| crystal | space group | functional | result | measured |
|---|---|---|---|---|
| MgTiN2 (magnesium titanium nitride) | Cm, no. 8 | DFT (r2SCAN) | enthalpy of formation -1.56 eV per atom | - |
| Cs3Cd2Cl7 (cesium cadmium chloride) | I4/mmm, no. 139 | r2SCAN+rVV10 | total magnetic moment per atom 0.00 μB/atom | - |
| CsNaH2 (cesium sodium hydride) | P4/nmm, no. 129 | the Bethe-Salpeter equation (on r2SCAN's bands) | lowest singlet exciton binding energy from the Bethe–Salpeter equation 0.757 eV; first bright exciton energy above S_1 0.000 meV; energy of the first non-dark singlet exciton relative to the lowest singlet 0.000 meV; total oscillator strength of the lowest bright exciton 3.02 per nm³; lowest bright exciton oscillator strength for optimally polarised light 4.5 per nm³; ΔE_ST 298.5 meV | - |
| YSI | Pmmn, no. 59 | DD-r2SCANH with spin-orbit coupling | calculated E_gap 4.15 eV | - |
| Na3NbS4 (sodium niobium sulfide) | I-43m, no. 217 | r2SCAN with independent particles and HSE06's gap, where absorption reaches 1 per μm | photon energy at α = 1 × 10⁴ cm⁻¹ 2.71 eV | - |
| moncheite (PtTe2) | - | DFT (r2SCAN) | crystallographic density D_x 9.56 g/cm3; formation energy with respect to competing phases -79 meV atom⁻¹; cohesive energy per atom 3.84 eV per atom; DOS at the Fermi level 0.38 per eV per atom | density = 10.16 g/cm³ (moncheite) |
| MgZn2O3 (magnesium zinc oxide) | P-3m1, no. 164 | a calculation of effective masses (r2SCAN on HSE06's structure, without spin-orbit coupling) | average effective mass of holes 2.04 mₑ; conduction-band density of states effective mass 0.27 mₑ; electron effective mass in the lightest direction 0.28 mₑ; heaviest principal electron mass 0.28 mₑ; vertical energy gap from the conduction band edge to the next band up 3.75 eV; hole density-of-states effective mass 4.47 mₑ | - |
| Sr7CaSi4S16 | P1, no. 1 | r2SCAN, of the electrons alone, at long wavelengths | RI 2.089; double refraction 0.009 | - |
| SrCuSn2 | Cmcm | DFT (r2SCAN) | total magnetic moment per atom 0.00 μB/atom | - |
| CaRu2As2 (calcium ruthenium arsenide) | I4/mmm, no. 139 | DFT (r2SCAN) | total magnetic moment per atom 0.00 μB/atom | - |
| LaRu2P2 (lanthanum ruthenium phosphide) | I4/mmm, no. 139 | DFT (r2SCAN) | bulk modulus 126 GPa | bulk modulus = 105 GPa (ThCr2Si2-type tetragonal (uncollapsed), single crystal, high-pressure single-crystal x-ray diffraction) |
| Na2PbS2 | P-3m1 | DFT (r2SCAN) | mean longitudinal optical phonon energy ħω_LO 23 meV | - |
| YbAg2Si2 (ytterbium silver silicide) | I4/mmm, no. 139 | DFT (r2SCAN) | crystallographic density D_x 7.98 g/cm3; formation energy with respect to competing phases -5 meV atom⁻¹; cohesive energy per atom 3.77 eV per atom; DOS at the Fermi level 0.45 per eV per atom | - |
| KAgMg2F6 (potassium silver magnesium fluoride) | P4/mmm, no. 123 | DFT (r2SCAN) | calculated Kane energy at the minimum direct band gap 0.00 eV | - |
| CuHgAlBr6 (copper mercury aluminum bromide) | P1, no. 1 | r2SCAN+D4 | volume per atom 30.2 Å3/atom | - |
| Pd3Tl2Se2 | R-3m | DFT (r2SCAN) | electron-phonon resistivity at 300 K along the direction of highest conductivity 77.73 uOhm cm | - |
| InOBr | Pmmn, no. 59 | r2SCAN+rVV10 | m_h* along the heaviest direction 5.105 mₑ; splitting between the top two valence bands at the VBM 0.13 eV; mean in-plane effective mass of electrons m_e* 0.28 mₑ | - |
| Hf-Pt compound HfPt2 | I4/mmm, no. 139 | DFT (r2SCAN) | volume per atom 17.2 Å3/atom | - |
| NaAuSe | Pmma | DFT (r2SCAN) | static dielectric constant κ 9.5 | - |
| CsSeCN | Pnma, no. 62 | r2SCAN+rVV10 | static dielectric constant κ 5.1 | - |
| K2PbH2S3 | Cm, no. 8 | hybrid DFT (HSE06) | calculated direct band gap 2.88 eV | - |
| Pd-Be compound Pd3Be2 | I4/mmm, no. 139 | DFT (r2SCAN) | volume per atom 11.9 Å3/atom | - |
| Li4MoO5 (lithium molybdenum oxide) | I4, no. 79 | DFT (r2SCAN) | total magnetic moment per atom 0.00 μB/atom | - |
| BaCa2PN | Cc, no. 9 | DFT (PBEsol) | crystallographic density D_x 3.69 g/cm3 | - |